Computed values

| crystal | space group | case | observed | functional | remark | result |
|---|---|---|---|---|---|---|
| Sc6MoAs2 | No. 189 | - | - | PET-OMAD-S (machine-learned potential) | - | formation energy per atom -0.70 eV/atom |
| WC-type MoN | No. 187 | antimony atom occupying a molybdenum lattice site, x_Sb = 25% | - | DFT-HSE06 | - | electronic density of states near the Fermi level (within about 0.4 eV) 0.304 states/eV per atom |
| BaZnGa2Al | No. 119 | neutral aluminum antisite on the gallium site, supercell size: 25 atoms | - | DFT-HSE06 | - | electronic density of states near the Fermi level (within about 0.4 eV) 0.286 states/eV per atom |
| Cu2ZnGeS2Se2 | No. 31 | iodine atom occupying a sulfur lattice site (site 1 of 2), x_I = 12.5% | Cu2ZnGeS2Se2 (alloy, I-4): band gap 1.69 eV (film, external quantum efficiency edge) | HLE17 | doubtful | calculated max. energy gap near EF 0.887 eV |
| LuZnPO | No. 12 | - | - | DFT-HSE06 | - | calculated bandgap energy 1.81 eV |
| Zr4Pt4SnGeSi2 | Pm | - | - | r2SCAN0 | - | V/N 19.5 Å³/atom |
| ZnPbF6 | No. 148 | (11-20)-oriented surface, film thickness 13.1 Å | - | HISS+SOC | doubtful: it includes the strain energy of another functional's geometry | surface energy σ 0.60 J/m^2 |
| CdZnSe2 | No. 31 | - | - | DFT-PBEsol | - | elastic Debye temperature θD 220.3 K |
| BaSr3S4 | No. 65 | phosphorus atom occupying a sulfur lattice site (next to 1 Ba and 5 Sr), substitution level 1/16 | - | DFT-r2SCAN | doubtful: two programs disagree under PBEsol | maximum site-projected spin moment 0.669 μ_B |
| TaNb7N4 | No. 156 | neutral nitrogen vacancy (site 1 of 4), supercell size: 48 atoms | - | HISS | - | electronic density of states near the Fermi level (within about 0.4 eV) 0.389 states/eV per atom |
| Ag4Al7 | C2/m | (001) surface, 19.7 Å film | - | DFT-r2SCAN | - | electronic density of states near the Fermi level (within about 0.2 eV) 0.307 states/eV per atom |
| Au8Ag3Ga2 | Cmmm | - | - | DFT-HSE06 | - | electronic density of states near the Fermi level (within about 0.4 eV) 0.267 states/eV per atom |
| Mg3IrAu2 | No. 123 | zinc atom occupying a magnesium lattice site (next to 4 Au, 4 Ir and 6 Mg), substitution level 1/12 | - | r2SCAN+SOC | - | electronic density of states near the Fermi level (within about 0.4 eV) 0.299 states/eV per atom |
| MgHg2SSe2 | No. 36 | indium atom occupying a mercury lattice site, substitution level 1/12 | - | r2SCAN+D3(BJ) | - | substitution energy -0.34 eV |
| ZrCoSi | No. 129 | (100)-oriented surface, film thickness 5.6 Å | - | r2SCAN+rVV10 | - | electronic density of states near the Fermi level (within about 0.2 eV) 0.795 states/eV per atom |
| SrRuAlO6 | P312 | (11-20) surface, 5.0 Å film | - | HSEsol | - | total magnetic moment per atom 0.11 Bohr magnetons per atom |
| HfTi4C2N3 | C2/m | (001) surface, 9.7 Å film | - | DFT-HSE06 | doubtful: it includes the strain energy of another functional's geometry | surface energy σ 2.52 J/m^2 |
| FeCo6Ni2 | - | (001) film, about 10 Å thick (on the ordered crystal's own axes) | - | PBEsol+DMFT | - | maximum dynamically screened moment of a d shell in the paramagnetic state 1.721 μ_B; largest instantaneous d-shell moment m_inst 2.336 μ_B |
| Cu4TiTe4 | I-42m | - | - | B3LYP | - | calculated max. energy gap near EF 2.022 eV; calculated energy gap between occupied and unoccupied states 2.022 eV |
| MgCd5S2Se4 | No. 146 | - | - | DFT-r2SCAN | - | length of lattice vector a 7.375 Å; unit-cell parameter c 20.79 Å |
| La4Sc | - | (110) film, t_film ≈ 8 Å, surface ∥ parent {100}_cubic, outermost La → Gd | - | HISS | - | total magnetic moment per atom 4.56 Bohr magnetons per atom |
| NbCoGe | No. 62 | (001)-oriented surface, film thickness 3.5 Å | - | vdW-DF3-opt2 | - | electronic density of states near the Fermi level (within about 0.2 eV) 1.279 states/eV per atom |
| NbPtCu | - | (11-20) film, ~9 Å thick, outermost Cu replaced by Li | - | DFT-r2SCAN | - | electronic density of states near the Fermi level (within about 0.2 eV) 0.899 states/eV per atom |
| Sr2Zn3Al4Si | P-4m2 | neutral Al vacancy (site 1 of 3), 30-atom cell | - | DFT-r2SCAN | - | electronic density of states near the Fermi level (within about 0.4 eV) 0.350 states/eV per atom |